1. MgZnO₂ in P3m1: HSEsol theoretical largest Eg near the Fermi energy 3.131 eV, theoretical energy gap between occupied and unoccupied states 3.131 eV; vs lab value: Mg0.5Zn0.5O (alloy): band gap 4.5 eV (film)
2. TaNbC₂ in R3̄m: PBE (remark: doubtful: it includes the strain energy of another functional's geometry) E_f -0.66 eV atom⁻¹
3. Au2Cu in P-3m1, (0001) surface, 13.4 Å film: EAM (force field) surface energy per unit area 1.19 J m⁻²
4. TaVZr₂C₂N₂ in Pm: PBE (remark: doubtful: it includes the strain energy of another functional's geometry) ΔH_mix relative to TaZrCN (P3m1) and VZrCN (P3m1) 4.874 meV/atom
5. Sb₅As₃ in R3m: SevenNet-l3i5 (machine-learned potential) shear modulus (VRH average) 16.43 GPa, polycrystalline Young's modulus (Hill) 42.33 GPa, highest zone-center phonon frequency of the computed cell 188.8 cm-1, mixing energy relative to Sb and As in the R3̄m structure 4.944 meV/atom
6. TiIrO₄ in I4̄m2, (1 0 0) surface, film 3.9 angstroms in thickness: vdW-DF2 vacuum work function 6.55 eV
7. HfTiGe₂Si₂ in C2: PBEsol volume per atom 15.6 Å³/atom
8. Cd2HgS2Se in Cm: PBE (remark: doubtful: it includes the strain energy of another functional's geometry) E_f -0.52 eV atom⁻¹
9. AuCuSnBi in P3m1: PET-OMAD-S (machine-learned potential) shear modulus (VRH average) 23.88 GPa, polycrystalline Young's modulus (Hill) 65.14 GPa, elastic stiffness constant C11 103.8 GPa, elastic stiffness constant C12 66.81 GPa, elastic stiffness constant C13 61.41 GPa, elastic stiffness constant C33 132.5 GPa
10. Co₂GeSi in C2/m, (1 0 0) surface, film 5.8 angstroms in thickness: PBE surface energy per unit area 1.74 J m⁻²
11. PdSe₂ in Pa3̄, (0 0 1) surface, film 6.3 angstroms in thickness: PET-MAD-S 1.6 (machine-learned potential) surface energy per unit area 0.23 J m⁻²
12. Na3LiCu4O4 in Imm2: PBEsol mean separation ⟨d⟩ between sodium and its 4 closest neighbors 2.317 Å
13. CaPtSi₃ in I4mm, substitutional barium on the calcium site (Ba_Ca), site fraction 1/5: PBEsol substitution energy 0.27 eV
14. In₈Se₄TeS₃, atomically thin sheet: HSE06 theoretical energy gap 2.30 eV
15. MoSn₂S₆ in C2/m, atomically thin sheet, layer count 2: r²SCAN+rVV10 total magnetic moment per atom 0.00 μB/atom
16. ZrOsP in P31m, substitutional selenium on the phosphorus site (Se_P) (next to 6 Os and 3 Zr), site fraction 1/9: LDA (remark: doubtful: the average over energy may be far from the value at the Fermi level itself, and can even change the other way) average DOS within approximately ±0.4 eV of the Fermi level 0.460 states/eV per atom
17. Fe₂PtNi₉ in P4/mmm: LDA average DOS within approximately ±0.4 eV of the Fermi level 1.082 states/eV per atom, spin polarization near the Fermi level -50.39 %, maximum spin magnetic moment on a single atom 2.759 μB
18. AuCuSb2 in P-3m1, (10-10) surface, 14.8 Å film: PBEsol surface energy per unit area 0.55 J m⁻²
19. NiAl, (110)-cut slab, ~8 Å thick: PBE vacuum work function 4.62 eV
20. Hf₂PtNiSn₂ in R3m, (112̄0) surface, film 4.4 angstroms in thickness: PW91 CBM depth below vacuum 3.66 eV
21. GeSi2N4 in Cc, neutral N vacancy (site 4 of 4), 28-atom cell: PBEsol average outward displacement of the defect's nearest neighbors -0.037 Å, maximum atomic displacement in the host lattice 0.166 Å
22. Hf₃CN₂ in I4/mmm, neutral hafnium vacancy defect (Vac_Hf) (next to 1 C and 5 N), supercell size: 30 atoms, reference: pure elements: PBE formation energy E_f 3.02 eV
23. Ga₂SeS in R3m, atomically thin sheet, 1 monolayer: PBE+D3(BJ) cleaving energy 0.29 J m⁻²
24. SrSn4 in Cmcm: PBEsol volume per atom 27.8 Å³/atom; vs lab value: volume 28.32 Å³/atom (293 K, diffraction)